DFT results

Crystal & Space group & System & Method & Remark & Result & experiment \\
\hline
LiBi$_2$VO$_6$ (lithium bismuth vanadium oxide) & R3, rhombohedral & - & r²SCAN & - & ΔH$_f$ -1.9 eV per atom & - \\
KPbAs (potassium lead arsenide) & Pnma, orthorhombic & - & r2SCAN+rVV10 & - & shear modulus G 8 GPa; Young's modulus E 21 GPa & - \\
KNaTa2Si4O14 & Pc & (100) surface & r²SCAN & - & surface energy γ 0.6 J m⁻² & - \\
Mg$_2$ZnN$_2$ (magnesium zinc nitride) & Ibca, orthorhombic & - & r2SCAN with the gap of HSE06, with independent particles & - & k$_{film}$(193 nm) 1.41; film refractive index at 193 nm 2.35 & - \\
Li$_2$AgPS$_4$ & Pmn2$_1$, orthorhombic & - & HSE06+D3 & - & calculated minimum direct energy gap 3.75 eV; D$_{calc}$ 3.08 g/cm^3; E$_{compound}$ − E$_{competing}$ phases -6 meV atom⁻¹ & - \\
V-Mo-Mn-Fe compound V$_2$Mo$_6$MnFe & R3m, rhombohedral & (0001) face & r²SCAN & - & surface energy γ 2.8 J m⁻² & - \\
AgCdGaTe$_3$ (silver cadmium gallium telluride) & Cm, monoclinic & - & r2SCAN+rVV10 & - & net magnetization 0.0 μB per atom & - \\
monoclinic yttrium nickelate & - & - & r2SCAN+U & - & net magnetization 0.2 μB per atom & - \\
La2WO6 & P31c & - & r2SCANh, of the electrons alone, at long wavelengths & - & Δn 0.136; RI 2.178 & - \\
NbMn2P12 & C2/c & - & r²SCAN & - & largest atomic magnetic moment 0.48 μ_B; saturation magnetization 0.00 T; energy advantage of parallel spin alignment over the best alternative arrangement -32 meV per magnetic atom & - \\
Sc8MgRu12Sn3 & I4/mmm & - & Meep, on r2SCAN & - & wire-grid PER at 365 nm 47.7 dB; optical transmission through the wire-grid polarizer (WGP) at 365 nm 60 % & - \\
ordered Mg$_{0.75}$Hg$_{0.25}$As$_4$ & C2, monoclinic & temperature: 300, bands: hse06, carriers: holes, doping: 19 & AMSET without the carriers' screening of phonons (r2SCAN's bands fitted to HSE06's, with spin-orbit coupling) & - & p-type Seebeck coefficient S (10¹⁹ cm⁻³, 300 K, AMSET) 299 uV/K; maximum p-type power factor at 300 K from AMSET 7.7 μW/(cm K²); AMSET best-axis power factor S²σ at optimal hole doping at 300 K 22.0 μW/(cm K²); p-type power factor anisotropy at 300 K (AMSET, best-axis peak over worst-axis value at the same doping) 43.3; p-type zT_max at 300 K for an assumed κ$_{lat}$ 0.20 & - \\
SiP$_2$ (silicon diphosphide) & Pnnm, orthorhombic & - & r²SCAN & - & shear modulus G 74 GPa; Young's modulus E 183 GPa & - \\
KScMo3O8 & P63mc & temperature: 300 & r2SCAN+U & - & phonon thermal conductivity in the c direction at 300 K from the BTE with r2SCAN+U force constants 0.63 W/mK & - \\
MgAs2Te4 & R-3m & - & HSE06+D3 & - & ΔH$_f$ -0.3 eV per atom & - \\
Sc$_3$TiN$_4$ (scandium titanium nitride) & Pm$\bar{3}$m, cubic & - & r²SCAN & - & rms group velocity of electrons at the Fermi energy 7.01 10⁵ m/s; plasma frequency ω$_p$ along a 4.40 eV; plasma frequency for light polarized along b 4.40 eV; ω$_p$,c 4.40 eV & - \\
K$_3$Cu$_2$MgF$_9$ (potassium copper magnesium fluoride) & P4/nbm, tetragonal & - & r²SCAN & - & incompressibility 71 GPa & - \\
ordered Sn$_{0.5}$Ge$_{0.5}$Te & Pm, monoclinic & - & r2SCAN+rVV10 & - & D$_{calc}$ 6.15 g/cm^3; E$_{compound}$ − E$_{competing}$ phases 34 meV atom⁻¹; E$_{coh}$ per atom 3.28 eV per atom & - \\
PdAlGe (palladium aluminum germanide) & Amm2, orthorhombic & - & r²SCAN & - & net magnetization 0.0 μB per atom & - \\
CdIn$_2$SiP$_4$(101) surface & I$\bar{4}$2m, tetragonal & - & r²SCAN & - & surface energy γ 0.9 J m⁻² & - \\
NiAs-type manganese telluride & - & - & Boltzmann equation in r2SCAN+rVV10 & without scattering by spins & anisotropy factor κ$_{lat}$(max)/κ$_{lat}$(min) at T = 300 K from the BTE with the r2SCAN meta-GGA 1.58; r2SCAN BTE phonon thermal conductivity κ$_{ph}$ in the direction of poorest heat conduction at 300 K 1.81 W/mK; direction-averaged lattice thermal conductivity κ$_L$ at 300 K from dispersion-corrected r2SCAN 2.16 W/mK & thermal conductivity = 0.013 W/(cm K) (298 K, stoichiometric) \\
In-Sn-Bi compound InSnBi$_2$ & P$\bar{4}$m2, tetragonal & - & r2SCAN with the coupling to phonons & - & linear specific heat coefficient at the r2SCAN level 3.53 mJ/(mol K²) & - \\
Ba$_2$MgO$_3$ (barium magnesium oxide) & C2/c, monoclinic & - & r²SCAN & - & net magnetization 0.0 μB per atom & - \\
Y-Cu compound YCu$_2$ & Imma, orthorhombic & - & GGA-PBEsol & - & shear modulus G 23 GPa; Young's modulus E 63 GPa & - \\
Mg$_2$AgB$_2$ (magnesium silver boride) & R$\bar{3}$m, rhombohedral & spin-orbit: if heavy & anisotropic Eliashberg theory in r2SCAN & - & r2SCAN superconducting critical temperature from the anisotropic Eliashberg equations with any spin–orbit coupling (SOC) correction applied 28.6 K & - \\
YAG (YAG) & - & (100) face & r²SCAN & - & surface energy γ 1.8 J m⁻² & - \\
GaO(OH) (gallium oxyhydroxide) & Pmn2$_1$, orthorhombic & - & HSE & - & minimum vertical separation between the two lowest conduction bands near the CBM (HSE06, up to 5 eV) 3.32 eV & - \\
Ti7MnFe16Si8 & I4mm & - & r²SCAN & the magnetic order is undecided & largest atomic magnetic moment 2.93 μ_B; saturation magnetization 0.10 T; absolute DOS spin polarization at E$_F$ 100 %; energy advantage of parallel spin alignment over the best alternative arrangement 3 meV per magnetic atom & - \\
Sc2ZnB6 & P6/mmm & spin-orbit: if heavy & r²SCAN & - & phonon-limited resistivity at 300 K along the most conductive direction (r2SCAN, with any spin-orbit correction) 8.91 uOhm cm; resistivity along the most resistive direction divided by that along the least resistive (r²SCAN, any spin-orbit correction included) 4.92; ρ$_{ph}$(77 K) from Ziman's formula (r2SCAN, with any SOC correction) 0.93 uOhm cm; relative temperature coefficient of the electron-phonon resistivity, d(ln ρ)/dT, at 300 K 0.554 % per K; electron transport relaxation time τ$_{tr}$ at 300 K (Drude model, r2SCAN, incl. any SOC correction) 16.0 fs; ω$_p$ (r2SCAN + SOC correction, if any) 4.01 eV & - \\
EuGe2-type barium disilicide & - & - & r2SCAN+rVV10 & - & incompressibility 57 GPa & BaSi2 (Pnma): bulk modulus = 27.94 GPa (powder, high-pressure X-ray diffraction) \\
Ti$_2$TaWC$_4$ (titanium tantalum tungsten carbide) & I$\bar{4}$m2, tetragonal & - & r²SCAN & - & shear modulus G 232 GPa; Young's modulus E 559 GPa & - \\
KBa$_2$CrNbReO$_9$ & P6$_3$mc, hexagonal & - & r²SCAN & - & ΔH$_f$ -2.6 eV per atom & - \\